[r2SCAN] lithium zinc indium selenide LiZn₂InSe₄ [#121]: hole effective mass (harmonic mean over directions) = 0.373 m_0
[SOGGA] calcium aluminum selenide CaAl₂Se₄ [#82] (remark: doubtful: it relaxed to a cell whose proportions differ from the given one's by over 8%; without LO-TO splitting): ω_max(Γ) = 385 cm⁻¹
[r2SCAN] intermetallic NbNi₂Mg [#123], at the lattice parameters of NbNi₂In: bulk resistivity × MFP, basal plane = 13.07 10⁻¹⁶ Ω m², ρλ along the c-axis = 14.88 10⁻¹⁶ Ω m²
[r2SCAN+rVV10] V4GeSn3 [P-43m] (remark: not the ground state): volume per atom = 28.5 Å³/atom
[PET-OMat-S (machine-learned potential)] intermetallic V₂Rh [#227], at the lattice parameters of Fe₂Rh (remark: without LO-TO splitting): ω_max(Γ) = 530 cm⁻¹
[r2SCAN+rVV10] intermetallic Sc₆CoNi₃Zn₂ [#107], under biaxial strain of -0.8% in the (001) plane: computed E_g = 0.00 eV
[PBEsol] hexagonal zinc telluride [#186], at 1 gigapascals: volume per atom = 27.4 Å³/atom; vs observed: ZnTe (P63mc) at ambient pressure: volume = 27.59 Å³/atom (diffraction)
[B1WC] AcHgO₆I [#149]: computed direct gap E_g,dir = 2.995 eV
[LDA] intermetallic Mg₂ZrIn [#123]: volume per atom = 20.2 Å³/atom
[r2SCAN+SOC] PtNiSi2 [Pmc21]: volume per atom = 13.4 Å³/atom
[PET-OMat-S (machine-learned potential)] intermetallic RuNiCuGa [#216]: volume per atom = 12.7 Å³/atom
[r2SCANh] zirconium hafnium oxide ZrHf₂O₆ [#8]: computed E_g = 5.39 eV